DFT results

| formula | space group | system | method | remark | result | measured |
|---|---|---|---|---|---|---|
| Cs4PCl | P-6m2, hexagonal | - | HSE06 hybrid DFT | - | computed energy band gap 0.85 eV | - |
| manganese thiophosphate | C2/m, monoclinic | +0.8% (001) biaxial strain | DFT-LDA | - | computed minimum direct energy gap 1.009 eV | unstrained MnPS3 (monoclinic, C2/m): band gap = 3.0 eV |
| vacancy-ordered double perovskite cesium hexachlorotellurate(IV) | - | - | GW (G₀W₀@PBE) | - | computed energy band gap 4.33 eV | optical gap = 3.15 eV (powder, 300 K, UV-vis absorption) |
| TiMo4 | Fmmm, orthorhombic | - | PET-MAD-S 1.6 (machine-learned potential) | - | E_f -0.06 eV atom⁻¹ | - |
| PdAuIn8 | C222, orthorhombic | - | PET-OMat-S (machine-learned potential) | without LO-TO splitting | highest Γ-point phonon frequency 143 cm-1 | - |
| Zn2SSe | P3m1 | +3% biaxial strain in the (0001) plane, other dimensions held | DFT-LDA | - | E_strained − E_unstrained 19.47 meV/atom; average of the two in-plane principal stresses (tension taken as positive) 4.799 GPa | - |
| Ag3Cu2NiSn2 | Pm, monoclinic | - | DFT (PBE) | - | volume 16.8 A^3/atom | - |
| ditantalum pentoxide | Cmmm, orthorhombic | +0.75% (001) biaxial strain | PET-MAD-S 1.6 (machine-learned potential) | - | E_strained − E_unstrained 2.513 meV/atom; average of the two in-plane principal stresses (tension taken as positive) 3.893 GPa | - |
| Ca3BiCl3 | Pm-3m | - | PET-OMat-S+D3(BJ) (machine-learned potential) | - | speed of sound (longitudinal, polycrystalline) 4.076 km s⁻¹; polycrystalline transverse sound velocity 2.341 km s⁻¹; Debye temperature derived from elastic moduli 248.0 K | - |
| Y6ScInN8 | R-3m, rhombohedral | - | LAK | - | computed minimum direct energy gap 1.475 eV | - |
| cubic calcium difluoride | - | +1% (111) biaxial strain | DFT-LDA | - | hole conductivity effective mass (directional harmonic mean) 1.822 m₀; E_strained − E_unstrained 1.125 meV/atom; average of the two in-plane principal stresses (tension taken as positive) 1.495 GPa | - |
| yttrium monoaluminate | R32, rhombohedral | at p = 8 GPa | DFT (PBEsol) | - | volume 10.9 A^3/atom | YAlO3 (P63/mmc) at ambient pressure: volume = 12.34 Å³/atom (diffraction) |